First-principles data

## SrZrP₂O₈ [C2/m, #12]
r2SCAN+D3(BJ)-ATM results
V/N: 13.8 Å^3/atom

## TiCoAl [I4mm, #107], -0.5% [001] uniaxial strain
r2SCAN+rVV10 results
V/N: 13.3 Å^3/atom

## LaYRu₂Si₂ [P4mm, #99]
rev-vdW-DF2 results
V/N: 20.4 Å^3/atom

## Y2Au2Sn [Immm]
MACE-MPA-0 (machine-learned potential) results
V/N: 24.2 Å^3/atom

## Hf2PdSi2 [Immm], at 1.5 GPa
r2SCAN+D3(BJ) results
V/N: 16.1 Å^3/atom

## NbMoSSe3 [P3m1]
HSE06+D3(BJ) results
V/N: 19.0 Å^3/atom

## CsBrF₂ [C2/m, #12]
PET-MAD-S 1.6 (machine-learned potential) results
V/N: 30.6 Å^3/atom

## Co₂C [Pnnm, #58], -1.2% [100] uniaxial strain
DFT-r2SCAN results
V/N: 8.8 Å^3/atom
measured: unstrained Co2C (Pnnm): volume 9.38 Å³/atom (diffraction)

## LaPdCuZn [R3m, #160], -2.4% (112̄0) biaxial strain
DFT-PBEsol results
V/N: 18.9 Å^3/atom

## LaIr [Cmcm, #63]
vdW-DF-cx results
V/N: 23.3 Å^3/atom

## LaAu4 [I4/mmm]
DFT-PBEsol results
V/N: 20.9 Å^3/atom

## Ba2AlNbO6 [Fm-3m], +1% uniaxial strain along [111]
MACE-MPA-0 (machine-learned potential) results
V/N: 13.1 Å^3/atom